| crystal | space group | case | method | mean atomic volume [Å³/atom] | experiment |
|---|---|---|---|---|---|
| ordered In0.5Ga0.5As0.75Sb0.25 | Amm2 | - | HSE03 | 27 | - |
| ordered Sn0.25Si0.75 | Pmn21 | - | PET-OMAD-S (machine-learned potential) | 23 | - |
| SrSn2Sb2 | C2/m | - | r2SCAN+rVV10 | 32 | - |
| Rb2HfBr4I2 | C2/m | -2.4% uniaxial strain along [010] | PBEsol | 36 | - |
| WPt2Cu | P4/mmm | - | rev-vdW-DF2 | 14 | - |
| RuRh5 | P2/m | - | PBEsol | 13 | - |
| PdAlO2 | R-3m | - | optB88-vdW | 11 | - |
| W3GeSi2 | P4/mmm | - | PET-MAD-S 1.6 (machine-learned potential) | 14 | - |
| SrAg2Al3 | P6/mmm | - | r2SCAN | 20 | - |
| Sr2Au2Zn3Si3 | C2 | - | PBEsol | 19 | - |
| KLi2F3 | Immm | (010) biaxial strain, ε = +1.6% | LDA | 11 | - |
| CeAg2In Heusler compound | - | - | SevenNet-0 (machine-learned potential) | 23 | volume 22.45 Å³/atom (diffraction) |
| Ti6Ga2N | P-3m1 | - | vdW-DF2 | 16 | - |
| ordered Ta0.5Nb0.5Ru2Pt | I4/mmm | - | r2SCAN+rVV10 | 15 | - |
| Sr2AsBr | R-3m | (0001) biaxial strain, ε = +3.6% | PET-OMAD-S (machine-learned potential) | 33 | - |
| ordered MgGe0.5Si0.5N2 | I-4 | - | r2SCAN+D3(BJ)-ATM | 11 | - |